Calculated properties

At the r2SCAN level, AgAsO₂ in C2 shows a volume of 16.7 Å³ per atom. At the r2SCAN level, TiP₂ in Pnma shows a volume of 14.2 Å³ per atom. At the r2SCAN level, GaSiO₃ in C2/c (no spin) shows a volume of 11.2 Å³ per atom. According to r2SCAN+rVV10, In3Te2 in R-3m has a volume of 30.3 Å³ per atom. According to r2SCAN, TaV₅C₄ in C2/m has a volume of 10.8 Å³ per atom. According to r2SCAN, Sr₂PF in Pmmn has a volume of 25.6 Å³ per atom. At the r2SCAN+rVV10 level, CuZn₂AlTe₄ in I4̄2m shows a volume of 27.6 Å³ per atom. According to r2SCAN, ScNiSi in Pnma has a volume of 14.7 Å³ per atom. Measurements on it find a volume of 14.81 Å³/atom (diffraction).